First-principles data

With GW (G₀W₀@PBE), we obtain for rutile TiO$_2$ (-0.5% biaxial strain in the (001) plane) a computed E$_{gap}$ of 3.16 eV. As measured, unstrained TiO2 (rutile, P42/mnm) has a band gap of 3.05 eV (crystalline).
With PBE, we obtain for IrTe2 (P-3m1) (+2.25% uniaxial strain along [11-20], other dimensions held) a density of states N(E) averaged over approximately E$_F$ ± 0.2 eV of 0.605 states/eV per atom and a ⟨v$_F$⟩ of 5.508 10⁵ m/s.
Calculations on tetragonal sodium lanthanum tin oxide (NaLaSn$_2$O$_6$) (P4/mmm) with MACE-MPA-0 (machine-learned potential) yield a cell volume per atom of 13.6 A^3/atom.
Calculations on a sheet of GeBi$_2$STe$_3$ (+4.5% uniaxial strain in its plane, at right angles to a shortest lattice vector) with MACE-MPA-0 (machine-learned potential) yield a strain energy of 8.628 meV per atom and a uniaxial membrane stress (negative in compression) of 2.685 N/m.
With AM05, we obtain for Pb2ZrTiO6 (R3m) (remark: doubtful: it includes the strain energy of another functional's geometry) an E$_f$ of -2.53 eV per atom.
With PBEsol, we obtain for InN (F-43m) a mass per unit volume of 6.890 g/cm³, a mean nearest-neighbor separation of 2.160 Å, a length of lattice vector a of 4.989 Å and a shortest interatomic distance involving In of 2.160 Å. In experiments on InN (F-43m), the density is 6.97 g/cm³ (cubic, X-ray) and a = 4.98 Å (cubic, 300 K).
Calculations on V$_2$AlC MAX phase (P6$_3$/mmc) with r²SCAN yield a cell volume per atom of 11.8 A^3/atom.
Calculations on ZrSi5N8 (I-4) with PET-MAD-S 1.6 (machine-learned potential) (remark: doubtful: the cell is unstable against strain in DFT) yield an elastic constant C$_{11}$ of 259.2 GPa, an elastic constant C$_{12}$ of 303.7 GPa, an elastic constant C$_{13}$ of 189.9 GPa, an elastic constant C$_{33}$ of 273.7 GPa and an elastic constant C$_{44}$ of 127.1 GPa.
Calculations on orthorhombic tin lead oxide (SnPbO$_3$) (Amm2) with B3LYP yield a computed minimum direct energy gap of 4.588 eV. Experimentally, SnPbO3 (Fd-3m) has a band gap of 2.8 eV (powder, UV-vis diffuse reflectance).
With PBE, we obtain for LiBr (P63/mmc) (-2% biaxial strain in the (10-10) plane) a lattice parameter c of 6.325 Å, a mass per unit volume of 3.561 g/cm³, a mean nearest-neighbor separation of 2.708 Å, a minimum distance from Li to its nearest neighbors of 2.708 Å, a largest Li–ligand distance in the first coordination shell of 2.762 Å and a strain along the (10$\bar{1}$0) plane normal of 1.260 %. Experiment gives unstrained LiBr (cubic, Fm-3m) a density of 3.46 g/cm³ (298 K).
Calculations on tetragonal ordered Zr$_{0.25}$Ti$_{0.75}$Se$_2$ (P$\bar{4}$m2) with GFN1-xTB (tight binding) (remark: without LO-TO splitting) yield a highest Γ-point phonon frequency of 332 cm-1.
With MACE-MPA-0 (machine-learned potential), we obtain for tetragonal Bi$_2$O$_2$Se (I4/mmm) a lowest q = 0 optical phonon frequency ν$_{opt}$ (minus sign if imaginary) of 26.73 cm-1.
Calculations on monoclinic scandium gallium aluminum oxide (ScGa$_2$AlO$_6$) (Cm) (+4.5% biaxial strain in the (001) plane) with r²SCAN yield an electron effective mass m* of 0.36 m₀.
With PBEsol, we obtain for Cs2SiF6 (Fm-3m) (on the lattice of Cs2GeF6) a mean nearest-neighbor separation of 2.043 Å and an average nearest-neighbor distance at the 6-coordinate Si site of 1.711 Å.
With PBE, we obtain for tetragonal ordered Si$_{0.5}$Sn$_{0.5}$ (I$\bar{4}$m2) (at 1.5 GPa) a cell volume per atom of 21.5 A^3/atom.
With PBEsol, we obtain for orthorhombic ordered Sn$_{0.25}$Ge$_{0.25}$Si$_{0.5}$O$_2$ (Imm2) a largest O–ligand distance in the first coordination shell of 2.012 Å.
Calculations on hexagonal ordered W$_{0.5}$Mo$_{0.5}$PI (P$\bar{6}$m2) with r²SCAN yield a density of states N(E) averaged over approximately E$_F$ ± 0.2 eV of 0.673 states/eV per atom.
With PBE, we obtain for cubic barium zirconium tin oxide (Ba$_2$ZrSnO$_6$) (Fm$\bar{3}$m) (+1.5% uniaxial strain along [111]) a length of lattice vector a of 8.428 Å, a mass per unit volume of 6.443 g/cm³, a mean nearest-neighbor separation of 2.276 Å, a minimum distance from Ba to its nearest neighbors of 2.961 Å, a largest Ba–ligand distance in the first coordination shell of 3.002 Å and a strain averaged over the two transverse directions of -0.368 %.
With GFN1-xTB (tight binding), we obtain for a sheet of WSe2 (-1.2% biaxial strain in its plane) a strain energy of 4.123 meV per atom and a mean in-plane stress (σ$_{xx}$ + σ$_{yy}$)/2 (negative in compression) of -1.744 N/m.
With PBE+U, we obtain for monoclinic silver cobalt chromium oxide (Ag$_2$CoCrO$_4$) (C2/m) a net magnetic moment μ of 0.38 Bohr magnetons per atom.
With optB88-vdW, we obtain for 3R-MoSSe (R3m) (remark: without LO-TO splitting) a highest Γ-point phonon frequency of 420 cm-1. When MoSSe (P3m1) is measured, the highest zone-centre phonon is 442 cm⁻¹ (film, 1 layer, 10 K, Raman).
With PET-OMAD-S (machine-learned potential), we obtain for trigonal Ca-Mg-Bi compound CaMg$_2$Bi$_2$ (P$\bar{3}$m1) (+0.5% biaxial strain in the (0001) plane) a cell volume per atom of 29.7 A^3/atom. Experiment gives unstrained CaMg2Bi2 (P-3m1) a volume of 29.57 Å³/atom (173 K, diffraction).
Calculations on tetragonal barium aluminum titanium oxide (BaAl$_2$TiO$_6$) (P4/mmm) with MACE-MPA-0 (machine-learned potential) yield a lowest q = 0 optical phonon frequency ν$_{opt}$ (minus sign if imaginary) of -313.1 cm-1.
Calculations on trigonal potassium aluminum telluride (KAlTe$_2$) (P3m1) with BLYP yield an E$_f$ of -0.73 eV per atom.